## tetragonal NiPd3 (space group No. 123)
r2SCAN meta-GGA results
volume: 13.9 Å^3/atom

## Y5Se4S (space group I4/mmm)
r2SCAN meta-GGA results
volume: 23.4 Å^3/atom

## MnSc2ZrS6 (space group R3)
r2SCAN meta-GGA results
volume: 21.0 Å^3/atom

## monoclinic SnO2Se2Cl8 (space group No. 15)
r2SCAN+rVV10 results
volume: 25.5 Å^3/atom

## monoclinic C14H14N8S4 (space group No. 14)
r2SCAN+rVV10 results
volume: 10.9 Å^3/atom

## Y2Au2Pb (space group P42/mnm)
r2SCAN meta-GGA results
volume: 23.9 Å^3/atom

## orthorhombic LiPdRhO4 (space group No. 74)
r2SCAN meta-GGA results
volume: 11.1 Å^3/atom

## monoclinic Li2PaGeSe4 (space group No. 10)
r2SCAN meta-GGA results
volume: 22.9 Å^3/atom

## tetragonal Sr2Pd3CuSb4 (space group No. 115)
r2SCAN meta-GGA results
volume: 23.3 Å^3/atom

## Mg2CuSi (space group Amm2)
r2SCAN meta-GGA results
volume: 16.8 Å^3/atom

## AuP (space group Imma)
r2SCAN meta-GGA results
volume: 22.8 Å^3/atom

## KCeSiS4 (space group P21)
r2SCAN+rVV10 results
volume: 25.2 Å^3/atom
experiment: KCeSiS4 (P21/m): volume = 25.07 Å³/atom (diffraction)

## Fe2PtCu (space group I4/mmm)
r2SCAN meta-GGA results
volume: 12.9 Å^3/atom

## Ni12CuZn3 (space group P4/mmm)
r2SCAN meta-GGA results
volume: 10.9 Å^3/atom

## BaCuIrO6 (space group C2)
r2SCAN meta-GGA results
volume: 14.7 Å^3/atom

## monoclinic Ba2MgGa2 (space group No. 12)
r2SCAN meta-GGA results
volume: 31.7 Å^3/atom